L10 CoNi (P4/mmm), (110) surface, 10.3 Å film by GGA-PBEsol → net magnetic moment 1.21 μB/atom
Ni, (0001) surface slab, thickness ≈ 10 Å, Co substituted for the outermost Ni by r²SCAN → net magnetic moment 1.16 μB/atom
CrIBr2, ultrathin sheet by GGA-PBEsol → net magnetic moment 0.75 μB/atom
monoclinic RuNi2Cu2 (C2/m, monoclinic) by GGA-PBEsol → net magnetic moment 0.37 μB/atom
tetragonal TiAu2(001) surface (I4/mmm, tetragonal), 8.5 Å slab by GGA-PBEsol → net magnetic moment 0.06 μB/atom
orthorhombic CoFe(001) surface (Imma, orthorhombic), 4.0 Å slab by GGA-PBE → net magnetic moment 2.32 μB/atom
rhombohedral FePd (R-3m, rhombohedral) by GGA-PBE → net magnetic moment 1.61 μB/atom; vs experiment: Fe0.5Pd0.5 (alloy, Fm-3m): saturation moment per atom = 1.604 μB
Co2NiAl (I4/mmm), (100) surface, 7.0 Å film by GGA-PBEsol → net magnetic moment 0.73 μB/atom
orthorhombic FeSb2 (Pnnm, orthorhombic) by GGA-PBE → net magnetic moment 0.32 μB/atom
β-Co by rSCAN → net magnetic moment 1.82 μB/atom; vs experiment: saturation moment per atom = 1.7 μB (fcc, approximate value)
rhombohedral CoAg (R-3m, rhombohedral) by WC → net magnetic moment 0.89 μB/atom
tetragonal Fe2Mn (I4/mmm, tetragonal) by r²SCAN → net magnetic moment 2.60 μB/atom